Computed values

HgPdCs2 in Fm-3m by DFT-r2SCAN → average volume per atom 39.6 Å³/atom
CaBa2BN3 in P4/mmm by DFT-r2SCAN → average volume per atom 19.0 Å³/atom
GaCoSc in Pnma by DFT-r2SCAN → average volume per atom 15.4 Å³/atom
thallium(I) orthovanadate (Tl3VO4) in Pmn21 by DFT-r2SCAN → average volume per atom 19.7 Å³/atom
U5N4F in P-1 by DFT-r2SCAN → average volume per atom 14.9 Å³/atom
Fe4K13O17 in I4 by r²SCAN+U → average volume per atom 17.8 Å³/atom
HgCsSbS3 in Cmc21 by r²SCAN+rVV10 → average volume per atom 29.1 Å³/atom
Gd2RbF7 in C2/m by DFT-PBE → average volume per atom 18.5 Å³/atom
K4Co3F12 in P4/mmm by r²SCAN+U → average volume per atom 14.0 Å³/atom
Sn2Pt13Ir2Hf3 in P4/mmm by DFT-PBE → average volume per atom 16.4 Å³/atom
WTiBr6 in P42/m by r²SCAN+U+rVV10 → average volume per atom 30.4 Å³/atom
RhNiCr in P4/mmm by DFT-r2SCAN → average volume per atom 12.5 Å³/atom
AlOF in I41md by r²SCAN+D4 → average volume per atom 10.1 Å³/atom
Al2Fe9Ti7 in P-3m1 by DFT-r2SCAN → average volume per atom 12.4 Å³/atom
RhNaF6 in I-4m2 by DFT-r2SCAN → average volume per atom 14.7 Å³/atom
W2YRbO8 in P4/nnc by DFT-HSE06 → average volume per atom 15.5 Å³/atom
Bi2Zn2Ba in Pnma by DFT-r2SCAN → average volume per atom 29.9 Å³/atom
ZnPdLa in Pnma by DFT-r2SCAN → average volume per atom 21.5 Å³/atom
ZnV2O6 in C2/m, no spin by r²SCAN+U → average volume per atom 24.6 Å³/atom; vs measured: ZnV2O6 (C2): volume 11.07 Å³/atom (diffraction)
Cu2MnSn in Fm-3m by r²SCAN+rVV10 → average volume per atom 14.7 Å³/atom; vs measured: volume 14.72 Å³/atom (diffraction)
RbV2SbO8 in C2/m, no spin by DFT-r2SCAN → average volume per atom 16.7 Å³/atom
PbS in P21/m by DFT-PBE → average volume per atom 52.7 Å³/atom; vs measured: PbS (Fm-3m): volume 25.98 Å³/atom (200 K, diffraction)
RhBa3O5 in Immm by DFT-r2SCAN → average volume per atom 16.6 Å³/atom
half-Heusler SnPtTi, spin polarisation off by DFT-r2SCAN → average volume per atom 19.8 Å³/atom; vs measured: SnPtTi (F-43m): volume 19.48 Å³/atom (diffraction)